DFT results

| Compound | Symmetry | Case | Functional | Remark | Result | experiment |
|---|---|---|---|---|---|---|
| TiHf2N3 | Immm | - | HSE06 | without LO-TO splitting | highest zone-center phonon 595 cm⁻¹ | - |
| cubic Laves phase Co2Ta | - | - | r2SCAN | - | magnetic moment 1.04 μB per atom | - |
| TaCuAg2Te4 | P-42m | at 1.5 GPa | r2SCANh | - | volume 29.3 Å³ per atom | - |
| Ge2BiGaSe5 | Cm | on the lattice of Ge2BiSbSe5 | HSE06 | - | theoretical smallest direct gap 1.400 eV | - |
| PtPdGe2S4Se2 | Cm | - | rVV10 | - | bulk modulus 31 GPa | - |
| V3Ta2HfC6 | P4/mmm | - | PBEsol | - | elastic constant C33 690.0 GPa; elastic constant C44 180.8 GPa; Poisson's ratio (Hill average) 0.215; longitudinal speed of sound in a polycrystal 7.559 km/s; transverse speed of sound in a polycrystal 4.552 km/s; elastic Debye temperature 691.5 K | - |
| KCsBrI | R3m | +2% uniaxial strain along [0001] | r2SCAN | - | lattice constant a 5.017 Å; lattice constant c 25.75 Å; density 3.363 g/cm³; mean distance to the nearest neighbour 3.504 Å; shortest distance from Br to its first shell of neighbours 3.407 Å; longest distance from Br to its first shell of neighbours 3.648 Å | - |
| Mg3Ba3Sb2AsH3 | R3 | - | MACE-MPA-0 (machine-learned potential) | - | bulk modulus 34 GPa | - |
| KGeO3 | P4mm | - | HSE06 | without LO-TO splitting | highest zone-center phonon 807 cm⁻¹ | - |
| GeSi3 | P-4m2 | +1.5% biaxial strain in the (001) plane | rSCAN | - | energy relative to the unstrained cell 4.965 meV/atom; mean in-plane stress, positive in tension 2.510 GPa | - |
| MoRuV6 | P4/mmm | - | LDA | - | density of states within about 0.2 eV of the Fermi level 0.882 states/eV per atom | - |
| Cu2K6IBr3 | C2 | - | HSE06 | - | theoretical band gap 2.60 eV | - |
| PdRuZr4 | P4/mmm | - | r2SCAN+rVV10 | - | formation energy -0.47 eV per atom | - |
| iron monosilicide | Pm-3m | +1% biaxial strain in the (111) plane | PBEsol | without LO-TO splitting | highest zone-center phonon 348 cm⁻¹ | unstrained FeSi (cubic, P213): highest zone-centre phonon = 466 cm⁻¹ (single crystal, 20 K, infrared reflectivity with Kramers-Kronig analysis) |
| Sr4Se2BrCl3 | Cm | - | PBEsol | - | lowest optical phonon at the zone centre (negative if imaginary) 59.09 cm⁻¹; mean electronic relative permittivity 3.776; long-wavelength refractive index (mean over directions) 1.943 | - |
| Cu2AgSbTe4 | I-42m | -0.75% biaxial strain in the (110) plane | PBEsol | without LO-TO splitting | highest zone-center phonon 189 cm⁻¹ | - |
| tetragonal strontium molybdate | - | +4.5% biaxial strain in the (100) plane | r2SCAN | - | theoretical smallest direct gap 4.127 eV | - |
| Nb2Pd3 | Immm | +3% uniaxial strain along [010] | r2SCAN | without LO-TO splitting | highest zone-center phonon 199 cm⁻¹ | - |
| ZnRb2I3Cl | Immm | - | r2SCAN | - | formation energy -1.47 eV per atom | - |
| MgNbIrNi | F-43m | - | HSE06 | doubtful: it includes the strain energy of another functional's geometry | formation energy -0.38 eV per atom | - |
| aluminum antimonide | - | +1% biaxial strain in the (111) plane | HSE06 | - | theoretical band gap 1.66 eV | unstrained AlSb (cubic, F-43m): band gap = 1.62 eV (298 K) |
| InNaSeTe | I212121 | - | r2SCAN | - | formation energy -0.87 eV per atom | - |
| AlY3O | Pm-3m | - | WC | - | volume 20.6 Å³ per atom | - |
| PdSrGe3 | I4mm | - | N12 | - | density of states within about 0.2 eV of the Fermi level 0.360 states/eV per atom | - |
| WMg2CaO6 | R3 | - | WC | - | formation energy -2.66 eV per atom | - |
| Zn2Cd4Se5Te | Cm | - | PET-OMat-S (machine-learned potential) | - | formation energy -0.61 eV per atom | - |
| Pt2Zr | I4/mmm | - | PBEsol | - | density of states within about 0.2 eV of the Fermi level 0.606 states/eV per atom; mean Fermi velocity 3.636 10⁵ m/s; shear modulus (Hill average) 45.81 GPa; Young's modulus (Hill average) 128.0 GPa; elastic constant C11 231.8 GPa; elastic constant C12 221.2 GPa | - |
| zinc(II) oxide | - | +1.6% biaxial strain in the (11-20) plane | Tersoff (force field) | - | volume 12.0 Å³ per atom | unstrained ZnO (P63mc): volume = 11.80 Å³/atom (diffraction) |
| PRhF6 | R-3 | - | SevenNet-0 (machine-learned potential) | - | formation energy -1.82 eV per atom | - |
| Mg2SnGeP4 | I-4 | - | mBJ | doubtful | electron effective mass 0.50 electron masses | - |
| strontium carbonate | R3m | - | MACE-MPA-0 (machine-learned potential) | without LO-TO splitting | highest zone-center phonon 1387 cm⁻¹ | SrCO3 (Pnma): highest zone-centre phonon = 1546 cm⁻¹ (298 K, Raman spectroscopy) |
| galena (PbS) | Fm-3m | +4.5% shear strain between [110] and [001] | LDA | - | energy relative to the unstrained cell 2.599 meV/atom; shear stress 0.820 GPa | - |